tetragonal WP (tungsten phosphide) in I4₁md, no. 109 by DFT (PBE) => density ρ 12.16 g cm⁻³, average nearest-neighbor distance ⟨dNN⟩ 2.467 Å, lattice constant a 3.235 Å, unit-cell parameter c 11.21 Å, average distance from the W site to its 6 nearest neighbors 2.471 Å; vs measured: WP (Pnma): density = 12.365 g/cm³ (X-ray)
Ge5SiN8 in R-3m, -3.6% uniaxial strain along [1-100], other dimensions held by DFT (LDA) => energy relative to the unstrained structure 22.38 meV atom⁻¹, uniaxial stress σ (positive in tension) -21.96 GPa
Cu2AuIn2 in P3m1, -1% biaxial strain in the (10-10) plane by DFT (PBEsol) => unit-cell parameter c 5.228 Å, density ρ 10.59 g cm⁻³, average nearest-neighbor distance ⟨dNN⟩ 2.574 Å, shortest In–X distance (X in the first shell) 2.536 Å, d_max from In to its first coordination shell 2.995 Å, ε⊥ (normal to the (10-10) plane) 1.229 %
HfSn3Se8 in P-4m2 by PBE+D3(BJ) => V/N 26 Å^3/atom
cubic In₂O (indium suboxide) in Pn-3m, no. 224 by WC => softest optical mode frequency at q = 0 (negative if unstable) -87.38 1/cm
cubic Heusler Mn₃Ge in Fm-3m, no. 225 by AM05 (remark: doubtful: it includes the strain energy of another functional's geometry) => enthalpy of formation -0.1 eV per atom
MnGa2S4, sheet, +2.25% biaxial strain in its plane by PW91 => magnetic moment 0.6 μB/atom
TaNbAsP in Imm2, -2.4% biaxial strain in the (010) plane by DFT (PBEsol) => V/N 16 Å^3/atom
hexagonal VSe (vanadium monoselenide) in P6₃/mmc, no. 194, at the lattice parameters of VS by DFT (LDA) => average DOS within approximately ±0.2 eV of the Fermi level 0.616 states/eV per atom, Fermi-surface average of vF 4.036 10⁵ m/s
CoCuAl2 in P4/mmm, at 2 GPa by DFT (PBEsol) => average DOS within approximately ±0.2 eV of the Fermi level 0.470 states/eV per atom, Fermi-surface average of vF 4.773 10⁵ m/s, spin polarization near the Fermi level 2.63 %, largest on-site spin moment 0.330 Bohr magnetons
monoclinic PtW₂Si₃ in Cm, no. 8, at the lattice parameters of W₂GeSi₃ by DFT (PBEsol) => average DOS within approximately ±0.2 eV of the Fermi level 0.486 states/eV per atom
Cs2Ni3ZrF12 in R-3m by DFT (r2SCAN) => magnetic moment 0.1 μB/atom
Nd2MnO4 in Fmmm by DFT (PBEsol) => density ρ 7.678 g cm⁻³, average nearest-neighbor distance ⟨dNN⟩ 2.099 Å, lattice constant a 5.200 Å, unit cell dimension b 5.313 Å, unit-cell parameter c 12.76 Å, average distance from the Mn site to its 4 nearest neighbors 1.859 Å
CaGe2O5 in P-1, +3% uniaxial strain along [010], other dimensions held by DFT (r2SCAN) => calculated minimum direct band gap 2.788 eV
hexagonal MnSe (manganese selenide) in P6₃/mmc, no. 194, under uniaxial strain of +1% in the [0001] direction by DFT (r2SCAN) => magnetic moment 0.0 μB/atom
tetragonal NiMoZrSi₂ in I-4m2, no. 119 by DFT (PBE) => V/N 15 Å^3/atom
rhombohedral CdPbS₂ in R3m, no. 160, pressurized to 4 GPa by PW91 => me* 0.65 m0
monoclinic Ga₃InSc₂N₆ in Pm, no. 6, biaxial ε∥ = +1%, (001) plane by DFT (PBEsol) => d_max from Ga to its first coordination shell 2.228 Å, ε⊥ (normal to the (001) plane) -0.467 %
GaB4N3As2 in R3m by DFT (PBEsol) => calculated energy gap 0.0 eV
trigonal WSi₃C₄ in P3m1, no. 156 by GFN1-xTB (tight binding) => average DOS within approximately ±0.2 eV of the Fermi level 0.287 states/eV per atom
tetragonal zirconia, under uniaxial strain of -1.2% in the [001] direction by PBE+SOC => calculated energy gap 3.9 eV; vs measured: unstrained ZrO2 (tetragonal, P42/nmc): band gap = 5.8 eV
trigonal ZrHf₂CN₂ in P-3m1, no. 164, under uniaxial strain of +1% in the [0001] direction by DFT (PBEsol) => lattice constant a 3.211 Å, unit-cell parameter c 7.963 Å, density ρ 11.40 g cm⁻³, average nearest-neighbor distance ⟨dNN⟩ 2.277 Å, shortest N–X distance (X in the first shell) 2.279 Å, d_max from N to its first coordination shell 2.289 Å
In4GaP4As in Cm by DFT (PBEsol) => lattice constant a 21.45 Å, unit cell dimension b 4.118 Å, unit-cell parameter c 5.824 Å, density ρ 4.881 g cm⁻³, average nearest-neighbor distance ⟨dNN⟩ 2.481 Å, lattice angle β of the conventional cell 105.7 deg
YSc2Ga2N5 in R-3m by PET-OMat-S (machine-learned potential) => elastic stiffness c44 63.19 GPa
orthorhombic ZrTiO₄ in Cmmm, no. 65 by PBEsol0 => calculated minimum direct band gap 4.605 eV; vs measured: ZrTiO4 (alloy, Pbcn): band gap = 3.65 eV (diffuse reflectance at room temperature)
tetragonal Ga₃As₂Sb in I-4m2, no. 119, at the lattice parameters of Al₃As₂Sb by DFT (PBEsol) => B0 62 GPa
Au3Ag3Sn2 in P-6m2 by DFT (PBEsol) => enthalpy of formation -0.1 eV per atom
tetragonal AlNaS₂ in I4₁/amd, no. 141 by GW (G₀W₀@PBE) => calculated energy gap 3.3 eV
cubic potassium hexabromoselenate by r²SCAN+rVV10 => me* 0.39 m0
monoclinic SnHfTe₂Se₂ in C2, no. 5, under uniaxial strain of -1.5% in the [100] direction by GLLB-SC => me* 0.52 m0
beta-cobalt by DFT (LDA) => magnetic moment 1.6 μB/atom; vs measured: saturation moment per atom = 1.7 μB (fcc, approximate value)
CdI2-type hafnium diselenide, biaxial ε∥ = -3%, (0001) plane by PBE+D3(BJ) => V/N 23 Å^3/atom